Calculated properties

B8 AlAs, +2% (0001) biaxial strain, out-of-plane dimension fixed by r2SCAN+D3(BJ) → calculated band gap 0.00 eV [experiment: unstrained AlAs (F-43m): band gap = 2.13 eV (indirect)]
trigonal TiWS3Se (space group P3m1), in the unit cell of NbWS3Se by rVV10 → calculated band gap 0.00 eV
tetragonal Sr3HfGeO7 (space group I4mm) by HSE06 hybrid DFT → calculated band gap 4.38 eV
orthorhombic CdGePSb (space group I2_12_12_1), in the unit cell of CdGePAs by HSE06 hybrid DFT → calculated band gap 0.93 eV
HgF (space group P63mc) by HSE12 → calculated band gap 0.00 eV
columbite-type SnO2, (100) in-plane biaxial strain of -1.5% by DSH → calculated band gap 4.15 eV [experiment: SnO2 (Pbcn): band gap = 3.74 eV (film, optical transmission)]
BeZnGe2N4 (space group I-4) by MGGAC → calculated band gap 3.32 eV
Cs3Cl2Br (space group P-6m2), +0.8% uniaxial strain along [0001] by GW (G0W0@PBE) → calculated band gap 6.87 eV